Calculated properties

crystal & symmetry & lab value & functional & result \\
\hline
orthorhombic ordered Hg$_{0.5}$Zn$_{0.5}$F$_2$ & Cmmm & - & HSE & calculated least direct gap 3.49 eV; density 6.65 g/cm³; energy above competing phases 34 meV/atom \\
monoclinic DyAlB$_2$O$_6$ & C2 & - & r²SCAN+rVV10 & shear modulus 49 GPa; Young's modulus 127 GPa \\
Fr2CsAgAt4 & I-42m & - & r²SCAN+rVV10 & volume 49.0 Å³ per atom \\
rhombohedral V$_2$Pd$_3$F$_{12}$ & R$\bar{3}$ & - & r²SCAN+U & energy above competing phases 82 meV/atom \\
monoclinic ZnMn$_2$As$_2$ & Cm & - & r²SCAN+rVV10 & largest atomic moment 4.17 μB; magnetisation 0.00 T; lead of parallel spins over the best other order -230 meV per magnetic atom \\
CsLi3Cd2Se4 & P3m1 & - & r²SCAN & net magnetic moment 0.00 μB per atom \\
TiNbMoAl & F-43m & - & GGA-PBE & volume 16.5 Å³ per atom \\
tetragonal Ga$_2$TlF$_7$ & I4/mmm & - & r²SCAN & formation energy -2.53 eV per atom \\
orthorhombic Mn$_2$WB$_2$ & Pmc2$_1$ & - & r²SCAN & largest atomic moment 2.43 μB; magnetisation 1.03 T; size of the spin polarisation at Fermi level 18 %; lead of parallel spins over the best other order 13 meV per magnetic atom \\
KNO3 & R3m & - & r²SCAN+rVV10 & bulk modulus 21 GPa \\
orthorhombic KTO & Ima2 & - & r²SCAN & net magnetic moment 0.00 μB per atom \\
hexagonal yttrium platinum antimonide & P6$_3$mc & YPtSb (F-43m): volume = 23.05 Å³/atom (diffraction) & r²SCAN & volume 22.5 Å³ per atom \\
orthorhombic Mn$_2$PbO$_4$ & Ama2 & - & r²SCAN+U+rVV10 & density 7.33 g/cm³ \\
MnSnI4 & C2/m & - & r²SCAN+rVV10 & formation energy -0.65 eV per atom \\
monoclinic Be$_3$Ni$_2$B$_2$ & C2/c & - & GGA-PBE & formation energy -0.23 eV per atom \\
rhombohedral VCsF$_3$ & R$\bar{3}$m & - & r²SCAN+U & density 4.66 g/cm³ \\
rhombohedral Ni$_2$LiO$_4$ & R$\bar{3}$m & - & r²SCAN+U & largest atomic moment 1.66 μB; magnetisation 0.00 T; lead of parallel spins over the best other order -3 meV per magnetic atom \\
NiReO4 & C2/m & - & r²SCAN & net magnetic moment 0.00 μB per atom \\
cubic InVRu$_2$ & Fm$\bar{3}$m & - & r²SCAN & volume 14.8 Å³ per atom \\
rhombohedral V$_2$SF$_2$ & R3m & - & r²SCAN & formation energy -2.18 eV per atom \\
monoclinic Fe$_5$Li$_3$O$_9$ & P2$_1$ & - & r²SCAN & volume 11.9 Å³ per atom \\
trigonal PuCs$_2$F$_6$ & P$\bar{3}$m1 & - & r²SCAN & calculated band gap 1.59 eV \\
Ba2TbNbO6 & I4/m & - & GGA-PBE & density 6.68 g/cm³; energy above competing phases -32 meV/atom \\
HfTa2B7 & P-1 & - & r²SCAN & net magnetic moment 0.00 μB per atom \\